DFT results

NbSe5 (Cmcm) by r2SCAN+rVV10 -> ρ 5.40 g/cm3, signed distance to the hull of all other phases (positive above) 61 meV atom⁻¹, E_coh 3.84 eV per atom, Fermi-level density of states 0.24 per eV per atom
KGdCuO3 (C2/m) by HSE06, on the structure from r2SCAN+U -> optical dielectric constant 3.95
LaYZnAl3 (R3m) by DFT-r2SCAN -> ρ 4.95 g/cm3, signed distance to the hull of all other phases (positive above) 39 meV atom⁻¹, E_coh 3.88 eV per atom, Fermi-level density of states 0.55 per eV per atom
β-GaS (P63/mmc), temperature: 300, carriers: holes, doping: 19 by phonons at Γ and the response to a field (r2SCAN+rVV10) -> εs (AMSET input) 8.1, effective energy of the polar optical phonons 44 meV
Sr2Hf7O16 (R-3) by DFT-HSE06 -> theoretical minimum vertical gap between the valence and conduction bands 6.36 eV, ρ 8.92 g/cm3, signed distance to the hull of all other phases (positive above) -1 meV atom⁻¹
FeIr2 (Immm) by DFT-r2SCAN -> ρ 17.97 g/cm3, signed distance to the hull of all other phases (positive above) 97 meV atom⁻¹, E_coh 6.35 eV per atom, Fermi-level density of states 0.95 per eV per atom
Y3Au3Sb4 (I-43d) by r2SCAN+rVV10 -> shear modulus 45 GPa, Young's modulus 117 GPa
BiAsS3 (P21/c) by AMSET (on HSE06's bands) -> μe in the photodiode 38.5 cm²/(V s), μp in the photodiode 13.6 cm²/(V s)
CdAl4As4S (P1) by DFT-r2SCAN -> formation energy from the elements -0.65 eV per atom
AgCu2TaS4 (P-42m) by r2SCANh -> atomic volume 23.1 Å³ per atom
rock-salt YSe (Fm-3m) by a learned potential, at 300 K with vibrations, on a structure that the potential relaxed and DFT didn't -> mean atomic volume at T = 300 K from a machine-learned force field with lattice vibrations 23.42 Å³ per atom; vs experiment: volume = 23.19 Å³/atom (diffraction)
TaRu2 (Pnma), (210) surface by DFT-r2SCAN -> work function Φ 4.60 eV
Ba4Nb2O9 (P63/m) by r2SCANh -> formation energy from the elements -3.16 eV per atom
ordered Cd0.5Zn0.5Te (I-42d) by HSEsol -> optical dielectric constant 7.35, lowest optical phonon frequency ω_opt(Γ) 45 1/cm, ω_max(Γ) with LO–TO splitting 200 1/cm
NiNbO4 (I41md) by DFT-r2SCAN -> atomic volume 10.6 Å³ per atom
BeO (P42/mnm) by DFT-r2SCAN -> lattice contribution to the thermal conductivity at 300 K, maximized over direction (Boltzmann equation, r2SCAN functional) 296.65 W m-1 K-1
Mg2ZnTe3 (Cc) by r2SCAN+rVV10 -> lattice thermal conductivity along the a axis at 300 K from the Boltzmann transport equation with r2SCAN 10.41 W m-1 K-1, phonon thermal conductivity along b at 300 K from r²SCAN Boltzmann transport calculations 9.39 W m-1 K-1, c-axis κ_lat at 300 K from first-principles Boltzmann transport (r²SCAN) 10.42 W m-1 K-1, phonon mean free path at which the normalized cumulative κL reaches 0.5 (BTE with r2SCAN, T = 300 K) 250.5 nm, isotopically pure average lattice thermal conductivity at 300 K (r2SCAN, BTE) 10.26 W m-1 K-1, proportion of heat-carrying phonon scattering due to four-phonon interactions in an r2SCAN BTE calculation at 300 K 17.9 %
Sr3Rh4Si4 (I-43m) by DFT-r2SCAN -> r2SCAN resistivity of a square wire of width 8 nm at 300 K, including any spin-orbit correction 113.8 μΩ·cm, τ_Drude (300 K, r2SCAN, SOC-corrected where applicable) 12.9 fs, r2SCAN Ziman electron-phonon resistivity at 77 K, SOC-corrected where applicable 10.94 μΩ·cm, r2SCAN plasma frequency 2.15 eV, (1/ρ)(dρ/dT) of the phonon-limited resistivity at 300 K in r2SCAN with any SOC correction 0.383 % per K, ratio of worst-direction to best-direction resistivity in r2SCAN, after any SOC correction 1.00
K2MgS2 (Ibam) by DFT-r2SCAN -> net magnetization 0.00 μB per atom
YSb3Se6 (P21/m) by DFT-HSE06 -> theoretical bandgap 1.02 eV
Hf3SnO8 (P2), (021) surface by DFT-r2SCAN -> surface energy 1.61 J m⁻²
α-Sr2V2O7 by DFT-r2SCAN -> optical dielectric constant 3.42, lowest optical phonon frequency ω_opt(Γ) 46 1/cm, ω_max(Γ) with LO–TO splitting 970 1/cm
BaCdAsF (P4/nmm), (102) slab by r2SCAN+rVV10 -> VBM depth below vacuum 3.51 eV
β-La2WO6 by DFT-r2SCAN -> shear modulus 47 GPa, Young's modulus 126 GPa